DFT results

With Boltzmann equation in r2SCAN+U, with V's mass set to 24.3, we obtain for VMg4O5 in C2/m (temperature: 300, mass of: V, mass: 24.3) (remark: without scattering by spins) an average lattice thermal conductivity at 300 K (BTE, r2SCAN+U) with the atomic mass of one element changed of 34.46 W/mK, a largest principal value of the r2SCAN+U BTE lattice thermal conductivity tensor at 300 K after mass substitution on one element of 39.78 W/mK, a κ_lat along the lowest-conductivity axis (T = 300 K, BTE, r²SCAN+U, mass of one atomic species changed) of 28.48 W/mK, a ratio of κph in the most conductive direction to that in the least conductive at 300 K with one element assigned a different mass (BTE, r2SCAN with Hubbard U) of 1.40, an average κL without isotope scattering at 300 K (r2SCAN+U BTE, one element's mass changed) of 37.57 W/mK and a κ_lat(300 K) along the a axis from the BTE with r2SCAN+U force constants and mass substitution on one element of 34.25 W/mK.
Calculations on Sc2SbTe in P-6m2 with G₀W₀@r2SCAN yield a G0W0 electron lifetime at 2 eV of 2.1 fs, an electron λ_inel (2 eV, G₀W₀) of 0.4 nm, an electron λ_inel (5 eV, G₀W₀) of 0.7 nm, a quasihole lifetime at 2 eV from one-shot GW of 9.5 fs and an inelastic mean free path (IMFP) of 2 eV holes from G₀W₀ of 3.6 nm.
With DFT (r2SCAN), we obtain for Mg3CaO4 in Imm2 a max. principal κL (300 K, BTE, r2SCAN) of 26.13 W/mK.
With the Bethe-Salpeter equation for an X-ray absorption spectrum (on r2SCAN's bands), we obtain for BiBO3 in P21/c (remark: at one of O's 3 sites) a σ_abs at the first O K-edge XAS peak (BSE) of 1.94 Mb.
With DFT (r2SCAN), we obtain for Fe3Sn4 in C2/m a largest atom-resolved magnetic moment of 2.66 μB, a saturation magnetization of 0.00 T, a Fermi-level spin polarization magnitude of 0.00 % and an energetic preference for ferromagnetism over the lowest-lying alternative ordering of -19 meV per magnetic atom.
Calculations on Sc2GeTe4 in C2/m with strained cells' levels (r2SCAN, without spin-orbit coupling) yield a DP constant for holes of 1.4 eV.
With DFT (r2SCAN), we obtain for GaInMgO4 in P4122 a crystallographic density Dx of 5.76 g cm⁻³, an energy above the convex hull of competing phases of 32 meV per atom and an energy of cohesion of 4.85 eV per atom.
Calculations on the (01-15) surface of LiTaO3 in R-3c with DFT (r2SCAN) (remark: perhaps lowered by a distortion) yield a γ_surf of 1.2 J/m^2.
With DFT (r2SCAN), we obtain for Fe6SiB2 in P-62m a total magnetic moment per atom of 1.5 Bohr magnetons per atom.
With r2SCAN+U, we obtain for V3CaO6 in P21/c a shear modulus μ of 81 GPa and an elastic modulus (E) of 210 GPa.
With hybrid DFT (HSE06), we obtain for WBi6O12 in R-3 a calculated band-gap energy of 3.3 eV.
Calculations on Sc4LiGeTe4 in I4/m with r2SCAN+rVV10 yield a bulk modulus of 57 GPa.
With HSE06 with independent particles, at 589 nm, we obtain for Mg2Ge3O8 in C2/m (wavelength: 589) an index of refraction at λ = 589 nm (HSE06, if hν is below the direct bandgap) of 1.78 and an optical birefringence at λ = 589 nm calculated from HSE06 bands (provided ħω is below the direct bandgap) of 0.052.
With r2SCANh, we obtain for W2BaO6 in Cmcm a V/N of 14 Å³ per atom.
With DFT (r2SCAN), we obtain for Cs3Au7 in Cmmm a total magnetic moment per atom of 0.0 Bohr magnetons per atom.
With derived from Eliashberg theory (on r2SCAN's linear response, with PBEsol's spin-orbit correction), we obtain for In4SbSe3 in I4/mmm a depairing current density Jd of the defect-free crystal of 25.5 MA/cm².
Calculations on rock-salt NiO with r2SCANh yield a calculated band-gap energy of 4.0 eV. As measured, it has a band gap of 4.3 eV (rocksalt (cubic)).
With DFT (r2SCAN), we obtain for gamma-Nb4N3 in I4/mmm a phonon-limited resistivity at 300 K along the most conductive direction (r2SCAN, with any spin-orbit correction) of 33.36 μΩ·cm.
With DFT (r2SCAN), we obtain for the (101) facet of Zr5O2N5 in C2/m an electron work function of 3.7 eV.
With hybrid DFT (HSE06), we obtain for Mg4HgS5 in R3m a V/N of 23 Å³ per atom.
With r2SCAN+rVV10, we obtain for AgZn2AlSe4 in I-4 a total magnetic moment per atom of 0.0 Bohr magnetons per atom.
With Boltzmann equation in r2SCAN+U, we obtain for CrGdO3 in Pnma (remark: without scattering by spins) a κL,max/κL,min at 300 K from the r²SCAN+U phonon BTE of 1.06, a lowest directional κL at 300 K (r2SCAN+U, phonon BTE) of 9.11 W/mK and a κl,avg at T = 300 K from r²SCAN+U of 9.46 W/mK.
Calculations on the (010) surface of CaPb2O3 in Pnma with r2SCAN+rVV10 yield a γ_surf of 0.2 J/m^2.
Calculations on V2CuO6 in P-1 with r2SCAN+U yield a thermal-conductivity-weighted median phonon mean free path Λ50 at 300 K (Boltzmann transport, r2SCAN with Hubbard U) of 6.0 nm and a Γ_4ph/Γ_total of heat-carrying phonons at 300 K (r2SCAN+U, BTE) of 15.8 %.